Computed values

## trigonal Ge₂₃AsSi₈ (P3m1, trigonal)
DFT-PBEsol results
lattice constant a: 7.963 Å
lattice constant c: 12.93 Å

## orthorhombic Ni₃Au₂Cd₃ (Pmmm, orthorhombic)
DFT-PBE results
lattice constant a: 3.902 Å
lattice constant b: 4.043 Å
lattice constant c: 8.130 Å

## monoclinic RbGeBrI₂ (Cm, monoclinic)
DFT-PBEsol results
lattice constant a: 8.259 Å
lattice constant b: 8.252 Å
lattice constant c: 5.498 Å
density: 4.359 g/cm³
mean distance to the nearest neighbour: 2.956 Å
mean distance from Br to its nearest neighbour: 2.535 Å

## rhombohedral PtNi₃ (R3̄m, rhombohedral), Pd_Ni center (site 1 of 3), doped with 4.17% palladium
DFT-PBEsol results
lattice constant a: 2.606 Å
lattice constant c: 49.05 Å
mean distance from the doped site to its 12 nearest neighbours: 2.560 Å
change in volume per atom: 1.015 %

## rhombohedral nickel oxide (R3̄m, rhombohedral), Fe_Ni center, 1-in-14 replacement
DFT-PBE results
lattice constant a: 2.973 Å
lattice constant c: 7.263 Å
mean distance from the doped site to its 6 nearest neighbours: 2.108 Å
change in volume per atom: 0.686 %

## trigonal HfNbAlC (P3̄m1, trigonal), Sc_Hf center, 1-in-8 replacement
DFT-PBEsol results
lattice constant a: 3.172 Å
lattice constant c: 14.09 Å
mean distance from the doped site to its 3 nearest neighbours: 2.247 Å
change in volume per atom: 0.208 %

## hexagonal MoRu (P6̄m2, hexagonal), at a (0001) biaxial strain of +1.6%
DFT-PBEsol results
lattice constant a: 2.783 Å
lattice constant c: 4.358 Å

## ilmenite nickel titanate (R3̄, rhombohedral)
DFT-r2SCAN results
remark: not the ground state
lattice constant a: 5.024 Å
lattice constant c: 13.72 Å
density: 5.132 g/cm³
mean distance to the nearest neighbour: 1.901 Å
mean distance from Ni to its 6 nearest neighbours: 2.061 Å
experiment: a = 5.039, c = 13.811 Å (ilmenite type), density 5 g/cm³ (hexagonal, 298 K)

## AlB4N3P2 (Cm)
DFT-PBEsol results
lattice constant a: 10.29 Å
lattice constant b: 2.739 Å
lattice constant c: 7.479 Å

## monoclinic ordered In₀.₁₂₅Ga₀.₇₅Al₀.₁₂₅N (Pm, monoclinic)
DFT-PBEsol results
lattice constant a: 5.225 Å
lattice constant b: 3.210 Å
lattice constant c: 11.18 Å

## rhombohedral Na₂TiMoO₆ (R3, rhombohedral), Bi_Ti center, 1-in-4 replacement
DFT-PBEsol results
lattice constant a: 5.444 Å
lattice constant c: 13.52 Å
mean distance from the doped site to its 3 nearest neighbours: 2.161 Å
change in volume per atom: 3.291 %

## rhombohedral cadmium telluride (R3m, rhombohedral), Cl_Te center, biaxial ε∥ = +1% on (111), 6.25% Cl
DFT-PBEsol results
lattice constant a: 4.621 Å
lattice constant c: 11.18 Å
mean distance from the doped site to its 4 nearest neighbours: 2.853 Å
change in volume per atom: -0.101 %

## tetragonal ScAg₂ (I4/mmm, tetragonal)
DFT-PBE results
lattice constant a: 3.568 Å
lattice constant c: 8.969 Å
density: 7.582 g/cm³
mean distance to the nearest neighbour: 2.931 Å
shortest distance between two atoms: 2.931 Å
experiment: a = 3.519, c = 8.992 Å (MoSi2 type)

## rhombohedral KLaO₂ (R3̄m, rhombohedral)
DFT-PBEsol results
lattice constant a: 3.691 Å
lattice constant c: 18.50 Å
experiment: a = 3.7, c = 18.71 Å (diffraction)

## tetragonal LaRuSi₃ (I4mm, tetragonal)
DFT-PBE results
lattice constant a: 4.279 Å
lattice constant c: 9.993 Å
density: 5.886 g/cm³
mean distance to the nearest neighbour: 2.533 Å
shortest distance between two atoms: 2.379 Å
experiment: a = 4.264 Å (single crystal, 300 K, single-crystal X-ray diffraction)

## spinel nickel germanate
DFT-PBEsol results
lattice constant a: 8.204 Å
density: 6.112 g/cm³
mean distance to the nearest neighbour: 1.867 Å
mean distance from Ge to its 4 nearest neighbours: 1.798 Å
experiment: a = 8.221 Å (spinel)

## trigonal ordered NbSSe₀.₅Te₀.₅ (P3m1, trigonal)
PBE+D3(BJ) results
lattice constant a: 3.393 Å
lattice constant c: 12.46 Å

## monoclinic yttrium tantalate (P2₁, monoclinic), Hf_Y center, 1-in-4 replacement
DFT-PBEsol results
lattice constant a: 5.126 Å
lattice constant b: 5.186 Å
lattice constant c: 5.259 Å
mean distance from the doped site to its 7 nearest neighbours: 2.160 Å
change in volume per atom: -1.540 %

## In5AlPSb5 (P1)
DFT (LDA) results
lattice constant a: 4.452 Å
lattice constant b: 8.914 Å
lattice constant c: 9.969 Å
density: 5.489 g/cm³
mean distance to the nearest neighbour: 2.667 Å
mean distance from P to its 4 nearest neighbours: 2.592 Å

## β-yttrium disilicate
DFT-PBEsol results
lattice constant a: 6.859 Å
lattice constant b: 8.961 Å
lattice constant c: 4.748 Å
density: 4.023 g/cm³
mean distance to the nearest neighbour: 1.752 Å
β of the conventional cell: 101.8 °
experiment: a = 6.9, b = 8.98, c = 4.72 Å (on the paper's own axes), density 4.05 g/cm³ (keiviite, monoclinic, thortveitite group)

## indium antimonide, slab model of the (110) surface, thickness ≈ 12 Å
DFT-PBEsol results
lattice constant a: 4.612 Å
lattice constant b: 6.523 Å
mean distance to the nearest neighbour: 2.813 Å
height between the outermost atoms: 9.773 Å

## rhombohedral ordered Hf₀.₅Ti₀.₅CoSb (R3m, rhombohedral), Sc_Ti center, doped with 14.3% scandium
DFT-PBEsol results
lattice constant a: 4.188 Å
lattice constant c: 20.54 Å
mean distance from the doped site to its 4 nearest neighbours: 2.630 Å
change in volume per atom: 0.742 %

## Ba7Ga4As9 (Pmmn), Ge substituting for As (site 5 of 5), 1 in 18
DFT-PBEsol results
lattice constant a: 10.15 Å
lattice constant b: 16.97 Å
lattice constant c: 6.672 Å
mean distance from the doped site to its 2 nearest neighbours: 2.468 Å
change in volume per atom: 0.066 %

## trigonal SiGe₂ (P3m1, trigonal)
DFT-PBEsol results
lattice constant a: 3.960 Å
lattice constant c: 19.39 Å

## TiSi (Cmmm), Ge substituting for Si, under +1.2% of biaxial strain in the (100) plane, 6.25% Ge
DFT-PBEsol results
lattice constant a: 3.582 Å
lattice constant b: 4.176 Å
lattice constant c: 3.831 Å
mean distance from the doped site to its 12 nearest neighbours: 2.764 Å
change in volume per atom: 0.297 %

## rhombohedral ordered Ge₀.₂₅Si₀.₇₅ (R3̄m, rhombohedral)
DFT-PBE results
lattice constant a: 3.913 Å
lattice constant c: 38.27 Å

## monoclinic Pb₃ZrTi₂O₉ (Pm, monoclinic), Ba_Pb center (4-fold site), 1-in-6 replacement
DFT-PBEsol results
lattice constant a: 5.753 Å
lattice constant b: 3.989 Å
lattice constant c: 8.962 Å
mean distance from the doped site to its 4 nearest neighbours: 2.746 Å
change in volume per atom: -0.248 %

## tetragonal ordered Ba₀.₂Ca₀.₈ (I4/m, tetragonal)
DFT-PBEsol results
lattice constant a: 8.804 Å
lattice constant c: 5.664 Å
density: 2.252 g/cm³
mean distance to the nearest neighbour: 3.863 Å
mean distance from Ba to its 12 nearest neighbours: 3.977 Å

## trigonal bismuth oxysulfide (P3̄m1, trigonal)
DFT-PBEsol results
lattice constant a: 3.941 Å
lattice constant c: 6.761 Å

## orthorhombic TiPN₃ (Amm2, orthorhombic)
DFT-PBE results
lattice constant a: 2.837 Å
lattice constant b: 5.342 Å
lattice constant c: 8.582 Å
density: 3.086 g/cm³
mean distance to the nearest neighbour: 1.709 Å
mean distance from Ti to its 5 nearest neighbours: 1.987 Å

## orthorhombic CuHgSBr (Pmma, orthorhombic), Se_Br center (site 1 of 2), doped with 25% selenium
DFT-PBE results
lattice constant a: 9.894 Å
lattice constant b: 4.032 Å
lattice constant c: 10.03 Å
mean distance from the doped site to its 2 nearest neighbours: 2.467 Å
change in volume per atom: -0.478 %

## marcasite-type osmium diantimonide
DFT-PBE results
lattice constant a: 6.012 Å
lattice constant b: 6.759 Å
lattice constant c: 3.252 Å
experiment: a = 5.938, b = 6.696, c = 3.204 Å (298 K, diffraction, on the paper's own axes)